C6H6O5S (P21/c): theory against experiment

### Volume
| source | value | notes |
|---|---|---|
| r2SCAN+rVV10 | 10.3 Å³/atom | calculated |
| measured | 10.99 Å³/atom | 294 K, diffraction |